B2AsSb in P-4m2, +2% biaxial strain in the (001) plane; GGA-PBE; (001) out-of-plane strain: -1.065 %
L21 TiNi2In, -0.75% biaxial strain in the (001) plane; r²SCAN; average volume per atom: 14 Å³/atom
Ca2CoSi2O7 in P-421m, spins ferromagnetic; LDA (remark: doubtful: it includes the strain energy of another functional's geometry); enthalpy of formation: -2.9 eV atom⁻¹
ordered Ga0.5Al0.5N in P3m1; HSE06@PBE; theoretical minimum direct band gap: 3.942 eV
ordered FeSe0.5Te0.5 in P-6m2, -1.5% uniaxial strain along [1-100]; GGA-PBEsol; cell length a: 3.841 Å; unit-cell parameter c: 4.953 Å; density ρ: 8.267 g/cm³; average nearest-neighbor distance: 2.444 Å; shortest center-to-vertex distance in the Te coordination polyhedron: 2.574 Å; maximum distance from Te to its first-shell neighbors: 2.585 Å
SnHfSiO6 in P2, -3% uniaxial strain along [010]; PET-OMAD-S (machine-learned potential); energy difference ΔE with respect to the unstrained lattice: 1.956 meV atom⁻¹; longitudinal stress in uniaxial tension (+) or compression (−): -0.971 GPa
HgZn3S4 in P3m1, -1.5% biaxial strain in the (0001) plane; PET-OMat-S (machine-learned potential); average volume per atom: 21 Å³/atom
ordered Sn0.5Ge0.5O2 in Pmn21, -2% uniaxial strain along [100]; GGA-PBEsol; maximum distance from Sn to its first-shell neighbors: 2.089 Å; mean ε_trans: 0.725 %
WCu in R-3m; GGA-PBE; enthalpy of formation: 0.4 eV atom⁻¹
TaVO4 in Cmmm; GGA-PBEsol; average volume per atom: 11 Å³/atom
InSbSe3, ultrathin sheet; r²SCAN; theoretical minimum direct band gap: 1.454 eV
gamma-CuTi-type TiAg; PW91; average volume per atom: 17 Å³/atom; vs lab value: TiAg (P4/mmm): volume = 17.17 Å³/atom (diffraction)